How well do first-principles methods describe C8H6O5Zn (C2/c)?

Volume: calculated: r²SCAN+rVV10 9.91 Å³/atom | measured: 10.34 Å³/atom (293 K, diffraction)